First-principles data

formula  space group  case  method  remark  result  expt.
GeSb<sub>2</sub>S<sub>2</sub>Te<sub>2</sub>  R3m, no. 160  +2.4% shear strain between [11-20] and [0001]  rVV10  -  ΔE vs. the undeformed cell 1.193 meV/atom; shear stress 0.558 GPa  -
Zr4MoAl3  I4/mmm  -  PET-OMat-S (machine-learned potential)  -  Voigt–Reuss–Hill shear modulus 31.84 GPa; Young's modulus E in the Hill approximation 87.19 GPa; elastic constant C<sub>11</sub> 165.6 GPa; elastic constant C<sub>12</sub> 60.07 GPa; elastic constant C<sub>13</sub> 108.6 GPa; elastic constant C<sub>33</sub> 114.4 GPa  -
Ag<sub>2</sub>PbTe<sub>3</sub>  Imm2, no. 44  -  GGA-PBEsol  -  enthalpy of formation -0.01 eV atom⁻¹  -
defect chalcopyrite CdIn2Te4  I-4  at 3 GPa  vdW-DF3-opt2  -  V/N 32.3 Å³/atom  CdIn2Te4 (I-4) at ambient pressure: volume 34.10 Å³/atom (diffraction)
Hf<sub>2</sub>CrIn  P4/mmm, no. 123  +0.8% uniaxial strain along [100]  r²SCAN+rVV10  -  N(E) within ~0.2 eV of E<sub>F</sub> 0.604 states/eV per atom; Fermi velocity averaged over the Fermi surface 3.405 10⁵ m/s; ΔE vs. the undeformed cell 0.587 meV/atom; axial stress under uniaxial loading (tensile positive) 1.177 GPa  -
ordered Hf<sub>0.5</sub>Zr<sub>0.5</sub>BiS  Imm2, no. 44  -  r²SCAN+SOC  doubtful: it includes the strain energy of another functional's geometry  enthalpy of formation -0.89 eV atom⁻¹  -
CaAlSbO  P63mc  -  r²SCAN  -  calculated band gap E<sub>g</sub> 1.71 eV  -
LaPtSn  P-6m2  -  r²SCAN  -  length of lattice vector a 4.695 Å; unit-cell edge length c 3.941 Å; density 9.990 g/cm3; mean nearest-neighbour distance 2.924 Å; shortest center-to-vertex distance in the Pt coordination polyhedron 2.711 Å; longest Pt–X distance (X = first-shell neighbor) 2.711 Å  -
Mo<sub>3</sub>SSe<sub>4</sub>Te  Cm, no. 8  -3.6% biaxial strain in the (100) plane, other dimensions held  r²SCAN+D3(BJ)  doubtful: two programs disagree under rVV10  ΔE vs. the undeformed cell 30.93 meV/atom  -
MnSiO<sub>3</sub>  R-3, no. 148  +0.8% biaxial strain in the (0001) plane  PBEsol+U  -  magnetic moment 0.00 μ_B/atom  -
Al<sub>6</sub>P<sub>3</sub>As<sub>2</sub>Sb  P-4m2, no. 115  -  GFN1-xTB (tight binding)  without LO-TO splitting  ω<sub>max</sub>(Γ) 426 cm^-1  -
Nb<sub>5</sub>Ru  Cmmm, no. 65  -  r²SCAN  -  enthalpy of formation -0.18 eV atom⁻¹  -
ScZrN  P-6m2, no. 187  -  HSE  -  calculated band gap E<sub>g</sub> 0.00 eV  -
MnCo<sub>2</sub>Al<sub>3</sub>  P4/mmm, no. 123  -  HSE  doubtful  enthalpy of formation -0.33 eV atom⁻¹  -
ZrNi<sub>6</sub>Al  P4/mmm, no. 123  -  MACE-MPA-0 (machine-learned potential)  -  minimum optical phonon frequency ω<sub>min</sub> at the Γ point (imaginary modes negative) 126.7 cm^-1  -
ordered Ga<sub>0.5</sub>Al<sub>1.5</sub>BAs<sub>3</sub>  P3m1, no. 156  -  r²SCAN  without LO-TO splitting  ω<sub>max</sub>(Γ) 662 cm^-1  -